According to r2SCAN+D4, Ruddlesden–Popper Sr3Ti2O7 in I4/mmm has a ΔHf of -3.4 eV per atom.
According to HSE06, orthoferrite YbFeO3 has a ΔHf of -2.6 eV per atom.
According to PBE0, Sn4As3 in No. 166 (remark: the same as without the splitting, since it is a metal in PBE0) has a highest zone-center phonon frequency with LO-TO splitting of 180 cm⁻¹.
At the PBE level, B2 TlCl shows a bulk modulus of 22 GPa. In the lab, TlCl (Pm-3m) shows a bulk modulus of 23.6 GPa (cubic, single crystal, 293 K, from single-crystal elastic constants).
According to r2SCANh, AgAsSe2 in No. 166 has a computed minimum direct band gap of 1.28 eV. Measurements on AgAsSe2 (rocksalt (B1), Fm-3m) find a band gap of 0.9 eV.
At the HSE06+D3 level, delafossite CoPdO2 in R-3m shows a bulk modulus of 247 GPa. Experiment gives it a bulk modulus of 224 GPa (3-layer polytype, powder, high-pressure XRD to 10 GPa).
At the SCAN level, orthorhombic perovskite NdGaO3 shows an average volume per atom of 12 A^3/atom. In experiments on it, the volume is 11.44 Å³/atom (diffraction).
According to PBE0, TaFe2 in No. 194 has a local spin moment on Ta of 0.53 μ_B and a local spin moment on Fe of 3.04 μ_B.
At the HSE06 level, CaV2O6 in No. 12 (remark: it relaxed far from the starting structure) shows a ΔHf of -2.7 eV per atom. Measurements on it find a formation enthalpy of -2330 kJ/mol (298 K).
At the LAK level, chalcopyrite CdSnP2 in I-42d (on the r2SCAN+rVV10 structure) shows a computed Eg of 1.3 eV. In the lab, CdSnP2 (I-42d) shows a band gap of 1.15 eV (chalcopyrite).
At the revPBE level, BaCuB2O5 in C2 (remark: in its own antiferromagnetic order) shows a net spin moment of 0.0 Bohr magnetons per atom.
According to revTPSS, D024 ZrPd3 in P63/mmc has an average volume per atom of 16 A^3/atom. When it is measured, the volume is 15.74 Å³/atom (diffraction).
According to r2SCAN+rVV10, hexagonal La2O2S in No. 164 has a ΔHf of -3.5 eV per atom. Experimentally, La2O2S (P-3m1) has a formation enthalpy of -1724 kJ/mol (powder, average of compiled experimental values).
At the SCAN level, Pb2NbO2(SeO3)2Cl in No. 4 shows a computed Eg of 2.8 eV. As measured, Pb2NbO2(SeO3)2Cl (monoclinic) has a band gap of 3.67 eV.
At the r2SCAN0 level, Ba2In2Se5 in No. 61 (r2SCAN+rVV10 optimized structure) shows a computed Eg of 3.3 eV.
At the PBEsol level, beta-GaS shows a static dielectric constant κ of 8. In the lab, it shows a static permittivity of 8.63 (average over crystal directions).
According to G0W0 from HSE06, rock salt KF (r²SCAN-relaxed geometry) has a computed minimum direct band gap of 11.25 eV. Experimentally, it has a band gap of 10.7 eV (rocksalt).
According to r2SCAN+D4, beta-NaFeO2 has a local spin moment on Fe of 3.55 μ_B. As measured, it has an ordered moment of 4.2 μB (β, for Fe, 290 K).
According to mBJ, α-FeP4 in No. 14 (r²SCAN-relaxed geometry) has a computed Eg of 1.5 eV. Measurements on it find a band gap of 0.32 eV (monoclinic, 300 K, thermal gap, twice the resistivity activation energy, resistivity vs temperature).
At the revPBE+D3 level, Cr2SiO4 in No. 70 (remark: D3 may have made this false) shows an average volume per atom of 11 A^3/atom. In the lab, it shows a volume of 10.89 Å³/atom (diffraction).
According to G0W0 from r2SCAN, ZnSe (r²SCAN-relaxed geometry) has a computed minimum direct band gap of 2.81 eV. Experimentally, it has a band gap of 2.58 eV (298 K).
At the HSEsol level, fcc Pb shows an elastic stiffness constant C33 of 60.9 GPa, an elastic stiffness constant C44 of 22.0 GPa and an elastic stiffness constant C66 of 22.0 GPa. As measured, it has a C44 of 14.4 GPa (single crystal, 293 K, adiabatic, vibrating rod resonance).
According to vdW-DF-cx, Ca3Cr2Si3O12 in No. 230 has a bulk modulus of 155 GPa. Experiment gives Ca3Cr2Si3O12 (Ia-3d) a bulk modulus of 162 GPa (uvarovite, garnet, single crystal, 298 K, adiabatic).
According to r²SCAN, spinel CdIn2S4 has an ε∞ of 6.37. In experiments on it, the electronic permittivity is 6.5.